{"formula": "Mg5ZnO6", "sg": "Cmmm", "xc": "TPSS", "calculated energy gap [eV]": 2.8}
{"formula": "rock-salt ScN", "experiment": "ScN (Fm-3m): highest zone-centre phonon = 340.7 cm⁻¹ (film, spectroscopic ellipsometry)", "xc": "DFT-PBEsol", "remark": "without LO-TO splitting", "highest-frequency Γ mode without LO–TO splitting [cm-1]": 305}
{"formula": "Sr₂NiSi₂O₇", "sg": "P4̄2₁m", "xc": "PBE+U", "a-axis length [Å]": 8.096, "c-axis length [Å]": 5.205}
{"formula": "MgY2GeS6", "sg": "P-6m2", "case": "at 4 GPa", "xc": "DFT-PBE", "a-axis length [Å]": 4.175, "c-axis length [Å]": 14.80, "ρ [g/cm³]": 3.472, "average nearest-neighbour interatomic distance [Å]": 2.464, "shortest Ge–X distance (X in the first shell) [Å]": 2.345, "maximum distance from Ge to its first-shell neighbors [Å]": 2.410}
{"formula": "ordered In₀.₇₅Ga₀.₂₅Se", "sg": "Pm", "xc": "PBE+D3(BJ)", "directionally averaged hole effective mass (harmonic mean) [m₀]": 0.112}
{"formula": "NiMn", "sg": "P6̄m2", "experiment": "NiMn (P4/mmm): volume = 11.89 Å³/atom (diffraction)", "xc": "rev-vdW-DF2", "remark": "not the ground state; doubtful", "mean atomic volume [Å³ per atom]": 10}
{"formula": "CdMnSeTe", "sg": "I4̄m2", "xc": "MACE-MPA-0 (machine-learned potential)", "remark": "not the ground state", "elastic stiffness c44 [GPa]": 16.74, "polycrystalline Poisson's ratio ν (Hill average)": 0.354, "polycrystalline longitudinal sound velocity [km s⁻¹]": 3.342, "transverse acoustic velocity v_T in polycrystalline form [km s⁻¹]": 1.587, "elastic Debye temperature θ_D [K]": 168.7}
{"formula": "NiSnNb₂O₈", "sg": "C2/m", "case": "under biaxial strain of +1% in the (001) plane", "xc": "PET-OMat-S (machine-learned potential)", "mean atomic volume [Å³ per atom]": 14}
{"formula": "ordered Hf₀.₂₅Ti₀.₇₅O₂", "sg": "P2/c", "case": "P2/c ordered phase, 25% dissimilar pairs", "xc": "SevenNet-0+D3(BJ) (machine-learned potential)", "ΔE relative to the C222 configuration [meV atom⁻¹]": -2.655}
{"formula": "hexagonal WO₃", "sg": "P6/mmm", "case": "under biaxial strain of -1% in the (101̄0) plane", "experiment": "unstrained WO3 (P6/mmm): volume = 14.99 Å³/atom (diffraction)", "xc": "SevenNet-0 (machine-learned potential)", "mean atomic volume [Å³ per atom]": 15}
{"formula": "rutile TiO₂", "case": "under uniaxial strain of +1% in the [100] direction", "xc": "PET-OMat-S (machine-learned potential)", "strain energy per atom [meV atom⁻¹]": 0.490, "uniaxial stress (tension positive) [GPa]": 1.534}
{"formula": "Pd2Ir2GeSi", "sg": "P-6m2", "xc": "DFT-PBE", "calculated energy gap [eV]": 0.0}
{"formula": "WPtS2Se2", "sg": "C2/m", "xc": "rVV10", "near-Fermi-level density of states (DOS, window half-width ≈ 0.2 eV) [states/eV per atom]": 0.482}
{"formula": "GeSi4", "sg": "R-3m", "case": "-1.5% uniaxial strain along [1-100]", "xc": "GFN1-xTB (tight binding)", "calculated minimum direct band gap [eV]": 1.119}
{"formula": "Ga₃AlB₂P₆", "sg": "P6̄m2", "xc": "r2SCAN+D3(BJ)", "calculated energy gap [eV]": 0.0}
{"formula": "YLuCl₆", "sg": "C2", "xc": "PBE+D3(BJ)", "mean atomic volume [Å³ per atom]": 29}
{"formula": "ordered AlAs₀.₇₅P₀.₂₅", "sg": "P4̄3m", "xc": "DFT-r2SCAN", "m_e* [m₀]": 0.30}
{"formula": "1T-SnSe2", "sg": "P-3m1", "case": "+2.4% biaxial strain in the (0001) plane", "xc": "r2SCAN+rVV10", "lowest zone-center optical phonon frequency (negative if imaginary) [cm-1]": 123.7}
{"formula": "WRu₃O₈", "sg": "Pmmm", "xc": "DFT-r2SCAN", "formation energy from the elements [eV/atom]": -1.4}
{"formula": "ZrGe₅N₈", "sg": "R3̄m", "xc": "rev-vdW-DF2", "mean atomic volume [Å³ per atom]": 11}
{"formula": "AlN", "case": "under biaxial strain of +1.5% in the (0001) plane", "experiment": "unstrained AlN (P63mc): volume = 10.43 Å³/atom (diffraction)", "xc": "DFT-PBE", "mean atomic volume [Å³ per atom]": 11}
{"formula": "α-NaS", "case": "under biaxial strain of +0.8% in the (0001) plane", "xc": "GLLB-SC", "calculated energy gap [eV]": 2.2}
{"formula": "BiFeTa₂O₈", "sg": "Cm", "xc": "DFT-PBEsol", "shortest O–X distance (X in the first shell) [Å]": 1.909, "maximum distance from O to its first-shell neighbors [Å]": 2.444}
{"formula": "Zn3S2Se", "sg": "P3m1", "case": "+2.4% biaxial strain in the (0001) plane", "xc": "HSE06@PBE", "calculated minimum direct band gap [eV]": 2.505}